First-principles data

## Y2Zr2O7 in Ama2
HSE06 results
volume: 12.9 Å³ per atom

## Ti6Ta2Co17Al7 in Fm-3m
r2SCAN results
volume: 12.4 Å³ per atom

## TaSbO4F2 in P-1
r2SCAN results
volume: 13.8 Å³ per atom

## YAl3Te6 in P-31c
r2SCAN+rVV10 results
volume: 41.5 Å³ per atom

## Cu4Mg7PtAl4Se16 in P-4
r2SCAN results
volume: 23.7 Å³ per atom

## ScH2Br in Pca21
r2SCAN results
volume: 16.0 Å³ per atom

## Ir2ZrAl in P4/mmm
r2SCAN results
volume: 15.8 Å³ per atom

## Ba2NiO3 in Immm
r2SCAN results
volume: 16.5 Å³ per atom

## Ni2Pd6CuAu3Al6 in Cm
r2SCAN results
volume: 14.2 Å³ per atom

## Ge3SiO8 in C2/m
r2SCAN results
volume: 8.9 Å³ per atom

## LiB32N32 in P-3m1
r2SCAN+rVV10 results
volume: 8.7 Å³ per atom

## Pt15RuAsS15 in P1
r2SCAN results
volume: 17.3 Å³ per atom

## YPtPb in F-43m
PBEsol results
volume: 24.6 Å³ per atom

## Ta3VC4 in R-3m
r2SCAN results
volume: 10.6 Å³ per atom

## La2Ir3Ga in R-3m
r2SCAN results
volume: 19.1 Å³ per atom

## Na2Sr2(O2)3 in I213
r2SCAN results
volume: 13.3 Å³ per atom

## Sc2Rh3Pb2 in I4/mmm
r2SCAN results
volume: 19.6 Å³ per atom

## (NH4)2Cd4ClF9 in P21/m
r2SCAN results
volume: 10.9 Å³ per atom

## NiRu2Al3 in Cmmm
r2SCAN results
volume: 12.8 Å³ per atom

## CrV5F24 in P-1
r2SCAN+rVV10 results
volume: 11.9 Å³ per atom

## Zn4ScTe6 in C2/m
r2SCAN+rVV10 results
volume: 28.9 Å³ per atom

## KTaN2 in Pna21
r2SCAN results
volume: 18.5 Å³ per atom

## Th(CN2)2 in R-3
r2SCAN results
volume: 20.6 Å³ per atom

## Cu31Zn6Ga14 in R3m
r2SCAN results
volume: 12.8 Å³ per atom

## ordered Sr0.5Ca0.5S in R-3m
r2SCAN+rVV10 results
volume: 25.0 Å³ per atom

## KSiB5 in P4mm
r2SCAN+rVV10 results
volume: 12.4 Å³ per atom

## Re5IrAl7 in I4mm
PBEsol results
volume: 14.0 Å³ per atom

## NaHfO(AsO4) in Pna21
r2SCAN results
volume: 15.5 Å³ per atom

## ZrSi7 in Cmcm
r2SCAN results
volume: 19.5 Å³ per atom

## BaAg2GeS4 in I-42m
r2SCAN+rVV10 results
volume: 23.2 Å³ per atom
lab value: volume = 23.36 Å³/atom (diffraction)

## Lu3ScAl8 in R3m
r2SCAN results
volume: 18.8 Å³ per atom

## Na4Li3Ag2Mg3Te8 in P3m1
r2SCAN results
volume: 27.9 Å³ per atom